Calculated properties

| Compound | Symmetry | Case | Method | Theoretical energy gap [eV] | experiment |
|---|---|---|---|---|---|
| BaCu2GeSe4 | I222 | (001) in-plane biaxial strain of -1.5% | HSE06 hybrid DFT | 1.19 | unstrained BaCu2GeSe4 (trigonal, P31): band gap 1.88 eV (single crystal) |
| B2Al5As4Sb3 | R3m | - | HSE06 hybrid DFT | 0.00 | - |
| ZrNb3O6 | R-3 | - | r2SCAN+D3(BJ)-ATM | 1.22 | - |
| Sc2O2Se | P-3m1 | -3% uniaxial deformation along [0001] | DFT-LDA | 1.22 | - |
| HfSSe | P3m1 | 6 GPa | HSE06+D3(BJ) | 0.48 | - |
| Ga3Al2PAs4 | R3m | -2.4% uniaxial deformation along [11-20] | PBEsol0 | 2.35 | - |
| Be2SnSiP4 | I-4 | +3% biaxial strain in the (001) plane, other dimensions held | HSE06 hybrid DFT | 1.80 | - |
| Hg2BC2 | I4/mmm | - | HSE06 hybrid DFT | 0.00 | - |
| InAlPAs | Pmm2 | (010) in-plane biaxial strain of -1.2% | r2SCANh | 1.86 | - |
| Al4N2PAs | P3m1 | on the lattice of Ga4N2PAs | HSE06 hybrid DFT | 0.00 | - |
| RbC2N2Br | C2/m | - | M08-HX | 8.76 | - |
| PdHgS2 | P3m1 | constrained to the PtHgS2 lattice | SCAN+rVV10 | 0.39 | - |
| ScAlTa2O8 | Cmmm | - | r2SCAN meta-GGA | 2.86 | - |
| GaAl3N4 | C2/m | -1.5% biaxial strain in the (001) plane, other dimensions held | M08-SO | 8.09 | GaAl3N4 (alloy, P63mc): band gap 5.2 eV (film, doped, 295 K, photoluminescence) |
| RbMgAsBr6 | P312 | - | r2SCAN meta-GGA | 3.37 | - |
| MgAl2Se4 | I-42m | (001) in-plane biaxial strain of -1.5% | QSGW | 4.08 | - |